TiNbCu2 (space group P-6m2) / GGA-PBEsol (remark: doubtful: the cell is unstable against strain in DFT) / c11: 133.5 GPa / c12: 194.5 GPa / c13: 94.72 GPa / c33: 260.9 GPa / c44: 48.63 GPa
rhombohedral carbon (space group R-3m), pressure: 4 GPa / rev-vdW-DF2 / c11: 1091 GPa / c12: 242.0 GPa / c13: -4.29 GPa / c33: 82.67 GPa
LuPd2Sb (space group Fm-3m) / GGA-PBEsol (remark: doubtful: the cell is unstable against strain in DFT) / c11: 116.0 GPa / c12: 136.4 GPa / c44: 50.05 GPa
CaSn2Sb2 (space group P-3m1) / GGA-PBEsol (remark: doubtful: the cell is unstable against strain in DFT) / c11: 49.21 GPa / c12: 72.43 GPa / c13: 15.04 GPa / c33: 64.84 GPa / c44: 11.95 GPa
tetragonal TiTaGe2 (space group P4/mmm) / MACE-MPA-0 (machine-learned potential) (remark: doubtful: the cell is unstable against strain in DFT) / c11: 202.8 GPa / c12: 148.5 GPa / c13: 154.9 GPa / c33: 223.9 GPa / c44: 30.03 GPa
cubic NiAg2Al (space group F-43m) / PET-OMat-S (machine-learned potential) / c11: 115.3 GPa / c12: 118.8 GPa / c44: 34.32 GPa
hexagonal Li2CGe (space group P6_3/mmc) / MACE-MPA-0 (machine-learned potential) / c11: 60.26 GPa / c12: 66.98 GPa / c13: -5.12 GPa / c33: 120.0 GPa / c44: 18.75 GPa
trigonal TaInN2 (space group P3m1) / MACE-MPA-0 (machine-learned potential) (remark: doubtful: it relaxed to a cell whose proportions differ from the given one's by over 8%) / c11: 104.0 GPa / c12: 55.93 GPa / c13: -3.17 GPa / c33: 68.67 GPa / c44: 0.24 GPa
trigonal PdAuSiSb (space group P3m1) / GGA-PBEsol (remark: doubtful: the cell is unstable against strain in DFT) / c11: 143.1 GPa / c12: 103.1 GPa / c13: 97.79 GPa / c33: 167.7 GPa / c44: -16.71 GPa
trigonal Pb2HgTe3 (space group P-3m1) / GGA-PBEsol / c11: 59.15 GPa / c12: 46.23 GPa / c13: 40.02 GPa / c33: 60.64 GPa / c44: 3.92 GPa
tetragonal calcium disilicide (space group I4/mmm) / GGA-PBEsol (remark: doubtful: the cell is unstable against strain in DFT) / c11: 64.34 GPa / c12: 30.14 GPa / c13: -3.18 GPa / c33: 189.7 GPa / c44: -34.46 GPa
cubic Cu3Au (space group Fm-3m) / PET-OMAD-S (machine-learned potential) (remark: doubtful: the cell is unstable against strain in DFT) / c11: 143.0 GPa / c12: 166.4 GPa / c44: 77.05 GPa
tetragonal LiAlGe (space group I4_1md) / PET-OMat-S (machine-learned potential) / c11: 65.88 GPa / c12: 16.27 GPa / c13: 35.79 GPa / c33: 123.1 GPa / c44: -3.90 GPa
cubic ScPt2Ga (space group Fm-3m) / GGA-PBEsol (remark: doubtful: the cell is unstable against strain in DFT) / c11: 155.6 GPa / c12: 180.7 GPa / c44: 35.55 GPa
AuAl2 (space group Fm-3m), on the lattice of PtAl2 / EAM (force field) / c11: 122.8 GPa / c12: 104.8 GPa / c44: -21.90 GPa
rhombohedral NaNCO (space group R3m) / GGA-PBEsol / c11: 35.12 GPa / c12: 13.10 GPa / c13: 20.39 GPa / c33: 90.74 GPa / c44: 0.52 GPa
rhombohedral RbO3F (space group R3m) / r2SCAN meta-GGA (remark: doubtful: the cell is unstable against strain in DFT) / c11: -11.81 GPa / c12: 58.76 GPa / c13: 6.83 GPa / c33: 12.38 GPa / c44: 2.17 GPa
cubic cesium silver indium bromide, constrained to the Cs2AgBiBr6 lattice / GGA-PBEsol / c11: 10.60 GPa / c12: 21.48 GPa / c44: 8.18 GPa
tetragonal Ti2PtAl (space group P4/mmm) / r2SCAN meta-GGA (remark: doubtful: the cell is unstable against strain in DFT) / c11: 124.3 GPa / c12: 202.9 GPa / c13: 129.8 GPa / c33: 225.2 GPa / c44: 62.73 GPa
β-sodium azide / PET-OMAD-S (machine-learned potential) / c11: 31.14 GPa / c12: 11.52 GPa / c13: 20.41 GPa / c33: 88.27 GPa / c44: -4.35 GPa
fcc zirconium / PET-OMAD-S (machine-learned potential) / c11: 77.03 GPa / c12: 82.63 GPa / c44: 31.80 GPa
NaAsCO (space group R3m) / GGA-PBEsol (remark: doubtful: the cell is unstable against strain in DFT) / c11: 8.70 GPa / c12: 20.00 GPa / c13: 0.25 GPa / c33: 4.07 GPa / c44: -5.32 GPa
rhombohedral ZrSiC2 (space group R3m) / GGA-PBEsol (remark: doubtful: the cell is unstable against strain in DFT) / c11: 283.6 GPa / c12: 93.87 GPa / c13: 96.83 GPa / c33: 362.8 GPa / c44: -18.64 GPa
trigonal AgCuIn3 (space group P3m1) / SevenNet-l3i5 (machine-learned potential) / c11: 60.10 GPa / c12: 60.97 GPa / c13: 48.54 GPa / c33: 73.04 GPa / c44: 5.44 GPa
rhombohedral LaAlO3 (space group R-3c) / GGA-PBEsol (remark: doubtful: the cell is unstable against strain in DFT) / c11: 265.0 GPa / c12: 219.4 GPa / c13: 97.05 GPa / c33: 407.6 GPa / c44: 88.31 GPa [experimental value: C11 = 337 GPa (Brillouin scattering and ultrasound), C12 = 151 GPa (Brillouin scattering and ultrasound), C13 = 93 GPa (Brillouin scattering and ultrasound), C33 = 411 GPa (Brillouin scattering and ultrasound), C44 = 121 GPa (Brillouin scattering and ultrasound)]
trigonal CoAgAl3 (space group P3m1) / EAM (force field) / c11: 63.29 GPa / c12: 90.87 GPa / c13: 62.52 GPa / c33: 146.8 GPa / c44: 10.03 GPa
TiNbC (space group P3m1) / r2SCAN meta-GGA (remark: doubtful: the cell is unstable against strain in DFT) / c11: 389.1 GPa / c12: 102.6 GPa / c13: 82.25 GPa / c33: 358.1 GPa / c44: -95.21 GPa
cubic AuSn3 (space group Pm-3m) / PET-OMAD-S (machine-learned potential) / c11: 60.64 GPa / c12: 64.50 GPa / c44: 12.52 GPa
tetragonal rubidium superoxide (space group I4/mmm), constrained to the BaO2 lattice / PET-OMAD-S (machine-learned potential) / c11: 76.72 GPa / c12: 91.77 GPa / c13: 12.27 GPa / c33: 103.0 GPa / c44: -4.24 GPa
TiWCo6 (space group P-6m2) / EAM (force field) / c11: 149.0 GPa / c12: 274.3 GPa / c13: 112.1 GPa / c33: 304.0 GPa / c44: 41.40 GPa
Al2Sn (space group Fm-3m) / r²SCAN+D3(BJ)-ATM (remark: doubtful: the cell is unstable against strain in DFT) / c11: 28.07 GPa / c12: 61.53 GPa / c44: -22.53 GPa
rhombohedral CaGeN2 (space group R-3m) / PET-OMat-S (machine-learned potential) (remark: doubtful: the cell is unstable against strain in DFT) / c11: 59.06 GPa / c12: 45.76 GPa / c13: 40.41 GPa / c33: 204.1 GPa / c44: -76.53 GPa